First-principles data

According to GGA-PBEsol, Ca2PBr in R-3m has a volume per atom of 26.2 Å³ per atom.
At the LDA level, RhPt4Al5 in P4/mmm, no. 123 shows a calculated electronic band gap of 0.00 eV.
According to GGA-PBEsol, Mg4Cd2TeSe5 in P1 has a polycrystalline longitudinal sound velocity of 3.958 km/s, a v_t (polycrystal) of 1.856 km/s and a Debye temperature (elastic) of 205.3 K.
At the mBEEF level, BaTeSeS in Pmm2, no. 25 shows a near-Fermi-level density of states (DOS, window half-width ≈ 0.4 eV) of 0.171 states/eV per atom.
At the GGA-PBEsol level, GaAl3AsP2Sb in Amm2 shows a polycrystalline longitudinal sound velocity of 5.780 km/s, a v_t (polycrystal) of 3.263 km/s and a Debye temperature (elastic) of 380.0 K.
According to vdW-DF2, ZrSnNi4 in F-43m, no. 216 (pressurized to 2.5 GPa) has a volume per atom of 14.7 Å³ per atom.
At the r²SCAN+rVV10 level, Ni2S in Cmcm, no. 63 (constrained to the Ni2Se lattice) (remark: without LO-TO splitting) shows a highest optical phonon frequency at Γ of 363 cm-1.
According to rev-vdW-DF2, CsK2Br3 in I4/mmm (remark: without LO-TO splitting) has a highest optical phonon frequency at Γ of 123 cm-1.
According to PET-OMAD-S (machine-learned potential), ScZrW4 in F-43m, no. 216 ((111) biaxial strain, ε_∥ = -2.25%, ε_⊥ = 0) (remark: without LO-TO splitting) has a highest optical phonon frequency at Γ of 290 cm-1.
At the PET-OMat-S (machine-learned potential) level, Y2GaSi2 in P4/mbm, no. 127 shows a K_0 of 82 GPa.
At the MACE-MPA-0 (machine-learned potential) level, InAgCu2Sn8 in I4/mmm shows a Hill shear modulus of 5.01 GPa, a polycrystalline Young's modulus (Hill) of 14.54 GPa, an elastic modulus C11 of 71.26 GPa, an elastic modulus C12 of 42.73 GPa, an elastic modulus C13 of 41.39 GPa and an elastic modulus C33 of 61.87 GPa.
At the GFN1-xTB (tight binding) level, GaAs shows a volume per atom of 24.1 Å³ per atom. In the lab, it shows a volume of 22.59 Å³/atom (diffraction).
At the r²SCAN+rVV10 level, SnAs2S2Te2 in R3m, no. 160 shows an E_form of -0.10 eV atom⁻¹.
According to WC, SrPtZnAl2 in I4mm has a near-Fermi-level density of states (DOS, window half-width ≈ 0.2 eV) of 0.530 states/eV per atom.
According to GGA-PBEsol, Cr2Ta2C3 in C2/m (+2% biaxial strain in the (010) plane) has a near-Fermi-level density of states (DOS, window half-width ≈ 0.2 eV) of 0.477 states/eV per atom, a ΔE vs. the undeformed cell of 14.86 meV per atom and a direction-averaged in-plane stress σ_ip (positive for tension) of 10.84 GPa.
At the HSE06 level, TaRuFeZn in Imm2, no. 44 (remark: doubtful: it relaxed to a cell whose proportions differ from the given one's by over 8%) shows a near-Fermi-level density of states (DOS, window half-width ≈ 0.4 eV) of 0.391 states/eV per atom, a near-E_F spin polarization of -23.53 % and a largest local spin magnetic moment μ_spin of 2.430 μ_B.